Sn3Te5Se (space group R3) by rVV10 (remark: without LO-TO splitting) -> ω_max(Γ) 138 cm⁻¹
orthorhombic KAg₂Cl₃ (space group Immm) by SevenNet-l3i5 (machine-learned potential) (remark: without LO-TO splitting) -> ω_max(Γ) 220 cm⁻¹
trigonal CaMgAu₂In₂ (space group P3̄m1), lattice parameters set to SrMgAu₂In₂ values by DFT-HSE06 (remark: without LO-TO splitting) -> ω_max(Γ) 179 cm⁻¹
cubic titanium disulfide by DFT-r2SCAN (remark: without LO-TO splitting) -> ω_max(Γ) 382 cm⁻¹
orthorhombic ordered KNa₀.₅Li₀.₅S₀.₅Se₀.₅ (space group Pmm2), +1% (100) biaxial strain, out-of-plane dimension fixed by r2SCAN+D3(BJ) (remark: without LO-TO splitting) -> ω_max(Γ) 305 cm⁻¹
Na2Pb2S3 (space group C2/m), +1.5% uniaxial strain along [001], other dimensions held by DFT-r2SCAN (remark: without LO-TO splitting) -> ω_max(Γ) 254 cm⁻¹
triclinic CH₂N₄ (space group P1) by rVV10 (remark: without LO-TO splitting) -> ω_max(Γ) 3210 cm⁻¹
Ca2Au3 (space group P-3m1) by DFT-HSE06 (remark: without LO-TO splitting) -> ω_max(Γ) 191 cm⁻¹
orthorhombic ordered Cd₀.₇₅Zn₀.₂₅Te (space group Amm2), ε_[100] = +3%, uniaxial by PBE0-1/3 (remark: without LO-TO splitting) -> ω_max(Γ) 164 cm⁻¹
monoclinic Sr₂Y₂O₅ (space group C2/m), lattice parameters set to Sr₂Sc₂O₅ values by DFT-HSE06 (remark: without LO-TO splitting) -> ω_max(Γ) 705 cm⁻¹
O1-nickel dioxide (space group P3̄m1) by r2SCAN+D3(BJ) (remark: without LO-TO splitting) -> ω_max(Γ) 683 cm⁻¹
tetragonal MgCu₂GeSe₄ (space group I4̄2m), ε_[001] = -1.5%, uniaxial by DFT-PBEsol (remark: without LO-TO splitting) -> ω_max(Γ) 282 cm⁻¹
GeTiO4 (space group Cc), +1% biaxial strain in the (100) plane by SevenNet-0 (machine-learned potential) (remark: without LO-TO splitting) -> ω_max(Γ) 985 cm⁻¹
orthorhombic WTaMo₄ (space group Cmmm) by PET-MAD-S 1.6 (machine-learned potential) (remark: without LO-TO splitting) -> ω_max(Γ) 232 cm⁻¹
α-bismuth telluride by SevenNet-l3i5+D3(BJ) (machine-learned potential) (remark: without LO-TO splitting) -> ω_max(Γ) 139 cm⁻¹; vs measured: highest zone-centre phonon = 134 cm⁻¹ (tetradymite, Raman spectroscopy)
orthorhombic dichlorodifluoromethane (space group Fdd2), P = 3 GPa by r2SCAN+D3(BJ) (remark: without LO-TO splitting) -> ω_max(Γ) 1123 cm⁻¹
hexagonal ZrMgSi (space group P6̄m2) by DFT-PBEsol (remark: without LO-TO splitting) -> ω_max(Γ) 435 cm⁻¹
tetragonal AlB₂N₂P (space group I4̄m2) by DFT-PBEsol (remark: without LO-TO splitting) -> ω_max(Γ) 936 cm⁻¹
cubic Hf₃ZrN (space group Pm3̄m) by DFT-r2SCAN (remark: without LO-TO splitting) -> ω_max(Γ) 468 cm⁻¹
orthorhombic B₂NP (space group Pmc2₁) by PET-OMAD-S (machine-learned potential) (remark: without LO-TO splitting) -> ω_max(Γ) 912 cm⁻¹
monoclinic Na₂LaScSeS₃ (space group Pm), biaxially strained by +2% in the (010) plane by DFT-r2SCAN (remark: without LO-TO splitting) -> ω_max(Γ) 274 cm⁻¹
trigonal Cd₃Hg₃Se₅Te (space group P3m1), biaxially strained by -0.5% in the (101̄0) plane by DFT-r2SCAN (remark: without LO-TO splitting) -> ω_max(Γ) 188 cm⁻¹
L12 TaIr3 (space group Pm-3m), at 6 GPa by DFT-HSE06 (remark: without LO-TO splitting) -> ω_max(Γ) 196 cm⁻¹
YLuV2Se8 (space group I-4), +1.5% biaxial strain in the (001) plane by DFT-PBEsol (remark: without LO-TO splitting) -> ω_max(Γ) 334 cm⁻¹